Computed values

Q: What does SevenNet-0 (machine-learned potential) give for marcasite-type RuAs2 (uniaxially strained by +0.5% along [010])?
A: The lowest optical phonon at the zone centre (negative if imaginary) is 64.24 cm⁻¹.

Task: estimate the optB88-vdW result for tetragonal O6 Ru1 Sr2 Ti1 (P4/mmm, no. 123) (-3% equibiaxial strain in (001)).
Answer: volume 11.7 Å³ per atom

Task: estimate the PET-MAD-S 1.6+D3(BJ) (machine-learned potential) result for rhombohedral Al2 Bi1 O6 Sc1 (R3, no. 146) (uniaxially strained by -1.6% along [1-100]).
Answer: volume 10.2 Å³ per atom

Q: What does SevenNet-0 (machine-learned potential) give for hexagonal Co1 Ni1 Pd2 (P-6m2, no. 187)?
A: The volume is 13.5 Å³ per atom.

Q: What does SevenNet-l3i5 (machine-learned potential) give for trigonal Hf1 N3 Si1 Zr1 (P3m1, no. 156)?
A: The shear modulus (Hill average) is 106.2 GPa, the Young's modulus (Hill average) is 275.6 GPa, the elastic constant C11 is 353.4 GPa, the elastic constant C12 is 130.4 GPa, the elastic constant C13 is 173.1 GPa and the elastic constant C33 is 390.7 GPa.

Q: What does DFT (PBEsol) give for monoclinic Cd1 Cu2 O4 Sn1 (C2/m, no. 12) (+1% equibiaxial strain in (001))?
A: The volume is 14.0 Å³ per atom.

Q: What does DFT (PBEsol) give for Y3InN4 (Cmmm)?
A: The elastic Debye temperature is 550.5 K.

Task: estimate the PW91 result for tetragonal Mo1 V1 Zn6 (P4/mmm, no. 123) (+1.6% equibiaxial strain in (100)).
Answer: density of states within about 0.2 eV of the Fermi level 0.319 states/eV per atom

Task: estimate the PBE+D3(BJ) result for Sb2SSeTe (R3m).
Answer: formation energy -0.26 eV per atom

Q: What does DFT (PBEsol) give for Sc2AlN3 (C2/m)?
A: The volume is 10.3 Å³ per atom.

Q: What does DFT-LDA give for hexagonal Br2 Cs3 H1 (P-6m2, no. 187)?
A: The volume is 38.5 Å³ per atom.

Q: What does DFT-LDA give for BAs (P63/mmc)?
A: The lowest optical phonon at the zone centre (negative if imaginary) is 26.20 cm⁻¹.

Q: What does PBE+D3 give for InGaAsSb (I-4m2) (remark: doubtful: it includes the strain energy of another functional's geometry)?
A: The formation energy is -0.18 eV per atom.

Q: What does MACE-MPA-0 (machine-learned potential) give for tetragonal Cs2 O12 Sr1 V4 (P4/mmm, no. 123)?
A: The volume is 19.7 Å³ per atom.
Experiment gives it a volume of 18.41 Å³/atom (diffraction).

Task: estimate the DFT (PBE) result for MnSe (R-3m) (-1% biaxial strain in the (0001) plane).
Answer: largest spin moment on one atom 4.042 μB, energy relative to the unstrained cell 1.735 meV/atom and mean in-plane stress, positive in tension -1.159 GPa

Task: estimate the rev-vdW-DF2 result for trigonal Al1 B1 N2 (P3m1, no. 156).
Answer: formation energy -0.72 eV per atom

Q: What does DFT (PBEsol) give for orthorhombic Cd2 Mg1 S3 (Cmc2_1, no. 36)?
A: The lowest optical phonon at the zone centre (negative if imaginary) is 39.61 cm⁻¹, the mean electronic relative permittivity is 5.362 and the long-wavelength refractive index (mean over directions) is 2.316.

Q: What does r2SCAN meta-GGA give for VMoAs2 (P3m1)?
A: The volume is 15.6 Å³ per atom.

Q: What does DFT (PBE) give for cubic Ag1 In2 Ni1 (F-43m, no. 216) (remark: doubtful: the cell is unstable against strain in DFT)?
A: The elastic constant C11 is 53.96 GPa, the elastic constant C12 is 82.61 GPa and the elastic constant C44 is 6.34 GPa.

Q: What does PW91 give for orthorhombic Mo3 Nb2 W1 (Cmm2, no. 35)?
A: The density of states within about 0.2 eV of the Fermi level is 0.549 states/eV per atom.

Task: estimate the MACE-MPA-0 (machine-learned potential) result for Bi2CoAlO6 (R3).
Answer: lowest optical phonon at the zone centre (negative if imaginary) 86.38 cm⁻¹

Q: What does EAM (force field) give for L12 TiPt3?
A: The volume is 15.5 Å³ per atom.
Experiment gives it a volume of 14.80 Å³/atom (diffraction).

Task: estimate the rev-vdW-DF2 result for Ti2Si3C3Sn2 (P3m1).
Answer: formation energy 0.32 eV per atom

Task: estimate the DFT (PBEsol) result for stishovite (SiO2) (P42/mnm) (+1.5% uniaxial strain along [100]).
Answer: static dielectric constant 10.9
As measured, unstrained SiO2 (phase not stated) has a static permittivity of 3.9.